Formula, Symmetry, Case, Theory, Remark, Result, experiment
zirconium disulphide, #225, -, AM05, doubtful, DOS within ~0.2 eV of EF 0.189 states/eV per atom, -
RuNiSi4, #166, -, PET-OMat-S (machine-learned potential), -, minimum optical phonon frequency ω_min at the Γ point (imaginary modes negative) 85.88 cm⁻¹, -
PbH4, #63, -, GGA-PBEsol, -, ΔHf 0.2 eV atom⁻¹, -
ZrSn3Se8, #164, -, r²SCAN, -, hole eff. mass (directional harmonic avg.) 0.504 m0, -
ordered Na0.5Li0.5IO3, #7, -, GGA-PBEsol, -, length of lattice vector a 5.538 Å; length of lattice vector b 10.28 Å; unit-cell parameter c 7.835 Å; mass per unit volume 3.748 g/cc; average nearest-neighbor distance 1.876 Å; β (conventional cell) 131.0 deg, -
NbTa3Si4, Pmmm, -, PET-OMat-S (machine-learned potential), -, average volume per atom 16 Å^3/atom, -
MnFe2Ni9, #123, "+3% biaxial strain in the (110) plane, other dimensions held", GGA-PBE, -, DOS within ~0.4 eV of EF 0.847 states/eV per atom; spin polarization near EF -41.47 %; largest local magnetic moment (spin contribution) 3.366 Bohr magnetons, -
LiHgP, #216, -, GGA-PBE, -, average volume per atom 19 Å^3/atom, -
L12 MnZn3, Pm-3m, spins alternating (110) planes, GGA-PBEsol, -, calculated electronic band gap 0.0 eV, -
In4ISe2S, #8, -, PET-MAD-S 1.6 (machine-learned potential), -, average volume per atom 31 Å^3/atom, -
ZrCoBi, F-43m, -0.75% uniaxial strain along [110], r²SCAN, -, energy difference ΔE with respect to the unstrained lattice 0.582 meV atom⁻¹; uniaxial normal stress (compression negative) -1.213 GPa, -
Pb2SnTiO6, P4mm, -, GGA-PBE, -, calculated electronic band gap 2.1 eV, -
GaVO4, Cmmm, -, MACE-MPA-0+D3(BJ) (machine-learned potential), -, arithmetic mean of the Voigt and Reuss shear moduli 85.00 GPa; Hill Young's modulus EH 221.9 GPa; Poisson's ratio (Voigt–Reuss–Hill average) 0.305; vL (polycrystal) 7.750 km s⁻¹; vt (polycrystal) 4.102 km s⁻¹; θD^el 631.2 K, -
cubic CaTiO3, Pm-3m, at 1.5 GPa, GGA-PBEsol, -, average volume per atom 11 Å^3/atom, CaTiO3 (Pnma) at ambient pressure: volume = 11.18 Å³/atom (diffraction)
cubic perovskite lead(II) zirconate, -, -, GGA-PBEsol, -, arithmetic mean of the Voigt and Reuss shear moduli 82.99 GPa; Hill Young's modulus EH 214.1 GPa; elastic stiffness coefficient c11 326.6 GPa; elastic stiffness coefficient c12 91.54 GPa; elastic stiffness coefficient c44 65.56 GPa, "C11 = 212.3 GPa (cubic perovskite, single crystal, paraelectric phase, about 151 K above the antiferroelectric transition, Brillouin light scattering), C44 = 71.3 GPa (cubic perovskite, single crystal, paraelectric phase, about 151 K above the antiferroelectric transition, Brillouin light scattering)"
HfCSi, #43, at 1.5 GPa, GGA-PBE, -, mass per unit volume 8.757 g/cc; average nearest-neighbor distance 2.019 Å; mean distance d_avg of the 14 nearest atoms from the C site 2.827 Å, -
ordered ZnSe0.5Te0.5, #115, -, PBE+U, -, average volume per atom 27 Å^3/atom, -
CuZr, #221, -1% uniaxial strain along [110], DFT-LDA, -, DOS within ~0.2 eV of EF 1.271 states/eV per atom; average Fermi velocity 3.248 10⁵ m/s; energy difference ΔE with respect to the unstrained lattice 0.245 meV atom⁻¹; uniaxial normal stress (compression negative) -0.701 GPa, -
hafnium(III) nitride, #186, -, PET-OMat-S (machine-learned potential), -, average volume per atom 15 Å^3/atom, HfN (Fm-3m): volume = 11.53 Å³/atom (diffraction)
La2LuScO6, #6, -, GGA-PBEsol, -, calculated Eg (direct) 3.541 eV, -
SrAu2As2, P4/nmm, -, GGA-PBEsol, -, average volume per atom 22 Å^3/atom, -
ordered AlSe0.5S0.5, #187, -, HSE06@PBE, -, calculated Eg (direct) 3.083 eV, -
CaZn2Cu3, #65, +1.5% uniaxial strain along [100], SevenNet-0 (machine-learned potential), -, energy difference ΔE with respect to the unstrained lattice 0.585 meV atom⁻¹; uniaxial normal stress (compression negative) 0.778 GPa, -
Ni3VAsO8, #12, -, PBE+U, -, ΔHf -1.7 eV atom⁻¹, -